BaCsI₃ in #62 was studied in r2SCAN+rVV10, where its density equals 4.54 g/cm³, its energy above competing phases equals 25 meV/atom and its cohesive energy equals 3.44 eV/atom. As measured, BaCsI3 (phase not stated) has a density of 4.8 g/cm³ (single crystal, Eu-doped).

Sr2TaO3N in Immm was studied in HSE, where its theoretical least direct gap equals 1.83 eV, its theoretical band gap with spin-orbit coupling equals 1.81 eV, its density equals 6.78 g/cm³ and its energy above competing phases equals 46 meV/atom.

Within r2SCAN+rVV10, InAgGeSe₄ in #82 is found to have a theoretical band gap of 0.69 eV. In experiments on InAgGeSe4 (tetragonal), the band gap is 1.58 eV.

Within r²SCAN, VSi in #63 is found to have a volume of 13.0 Å³/atom.

CdBi₂Se₃Br₂ in #12 was studied in r²SCAN, where its density equals 5.98 g/cm³, its energy above competing phases equals 59 meV/atom and its cohesive energy equals 2.60 eV/atom.

CoNdO₃ in #167 was studied in HSE (remark: 4f levels left out), where its theoretical band gap equals 2.84 eV.

Within r2SCAN+D4, NbAs₇O₁₃ in #160 is found to have a volume of 15.9 Å³/atom.

AuTlPb in F-43m was studied in r2SCAN with the coupling to phonons, where its Sommerfeld coefficient γ in r2SCAN equals 5.46 mJ/(mol K²).

Within r2SCAN, harmonic, ErNb3C4 in R-3m is found to have a lowest optical phonon at Γ (negative if imaginary) by r2SCAN of 104 cm⁻¹, a highest phonon at Γ without the LO shift by r2SCAN of 689 cm⁻¹, a lowest phonon among the waves that double the cell (negative if imaginary) by r2SCAN of 68 cm⁻¹, a most imaginary phonon (negative, or 0 if there is none) by r2SCAN of 0 cm⁻¹, a top of the phonon spectrum by r2SCAN of 689 cm⁻¹ and a mean phonon frequency by r2SCAN of 357 cm⁻¹.

stibiocolumbite (NbSbO₄) was studied in r2SCAN+rVV10, where its formation energy equals -2.35 eV/atom.

Within r2SCAN+rVV10, SnCdPt in #216 is found to have a formation energy of -0.44 eV/atom.

cubic SnMg₂ was studied in r²SCAN, where its volume equals 25.7 Å³/atom. In experiments on it, the volume is 25.73 Å³/atom (diffraction).

Na2PSe3 in C2/m (temperature: 300) was studied in Boltzmann equation in PET-MAD, on a structure that the potential relaxed and DFT didn't, where its share of the lattice thermal conductivity that is tunnelling between modes at 300 K by the Boltzmann equation in a learned potential equals 17 %, its share of the heat-carrying phonons' scattering that is by four-phonon collisions at 300 K by the Boltzmann equation in a learned potential equals 14 % and its free path beyond which half of the heat is carried at 300 K by the Boltzmann equation in a learned potential equals 8.0 nm.

Within r2SCAN+rVV10, from the Fermi surface, Bi₂AuLa in #129 is found to have a mean plasma frequency of 4.44 eV.

Tl4V2O7 in P-3m1 was studied in an optimally tuned hybrid (PBE-based, with a spin-orbit correction), where its theoretical excess of the least direct gap over the band gap, by the optimally tuned hybrid equals 0.02 eV.

Within r2SCAN+rVV10, Li₂Te in #129 is found to have a formation energy of -1.12 eV/atom. Experimentally, Li2Te (Fm-3m) has a formation enthalpy of -85 kcal/mol (298 K).

La₂GeSiTe in #160 (compare: mixture) was studied in BEEF-vdW against the same mixture, where its energy in BEEF-vdW above the mixture of its competing phases equals 15 meV per atom.

Within r2SCAN+rVV10, from the optical spectrum, NeHg₂SbF₆ in #10 is found to have a plasma energy of the free electrons of 3.01 eV.

Within r²SCAN, KBO₂ in #62 is found to have a density of 2.37 g/cm³, an energy above competing phases of 49 meV/atom and a cohesive energy of 5.60 eV/atom. As measured, KBO2 (R-3c) has a density of 2.3 g/cm³ (298 K).

TiMg₂O₄ in #65 was studied in GW (G₀W₀@r2SCAN), where its theoretical band gap equals 5.48 eV.

GaZnLaO₄ in #82 was studied in HSE, where its theoretical least direct gap equals 4.70 eV.

gamma-TeO₂ was studied in r2SCAN+rVV10, where its change of the mean refractive index with pressure equals 41.13 10⁻³ per GPa, its largest stress-optic coefficient equals 23.93 per TPa, its largest acousto-optic figure of merit for longitudinal sound equals 89 10⁻¹⁵ s³/kg and its largest Brillouin figure n⁷p²/ρv equals 867.6 10⁻⁹ m² s/kg.

KTh2N3 in Immm was studied in GGA-PBEsol, where its formation energy equals -1.21 eV/atom.

IrCaRbH₆ in #156 was studied in HSE, where its theoretical band gap equals 4.59 eV.

Within HSE, SnHg₂F₆ in #2 is found to have a theoretical least direct gap of 3.81 eV.

Nb₃SbS₆ in #182 was studied in r²SCAN, where its magnetic moment equals 0.00 μB/atom.

Within a calculation of effective masses (r2SCAN on HSE06+D3's structure, without spin-orbit coupling), Sc₂Se₂BrCl in #25 is found to have a hole mass in the lightest direction of 0.28 mₑ, a holes' distance to the next band at their edge of 0.51 eV, an electrons' least distance to the next band, among the states near their edge of 0.02 eV, a holes' least distance to the next band, among the states near their edge of 0.33 eV and a mean mass of the heavier carrier in r2SCAN of 1.37 mₑ.

PtCs₃F in #221 was studied in r2SCAN+rVV10, where its density equals 5.85 g/cm³ and its cohesive energy equals 3.03 eV/atom.

Within r²SCAN, AuSr₂H₂I in #99 is found to have a volume of 23.4 Å³/atom.

RhCuRb₂Br₆ in #87 was studied in r2SCAN+rVV10, where its magnetic moment equals 0.00 μB/atom.

Be₄VC₃ in #166 was studied in r²SCAN, where its density equals 3.49 g/cm³, its energy above competing phases equals 63 meV/atom, its cohesive energy equals 5.64 eV/atom and its states at Fermi level equals 0.14 per eV per atom.

Within r²SCAN, B1 CaTe is found to have a volume of 32.5 Å³/atom. When CaTe (Fm-3m) is measured, the volume is 31.93 Å³/atom (diffraction).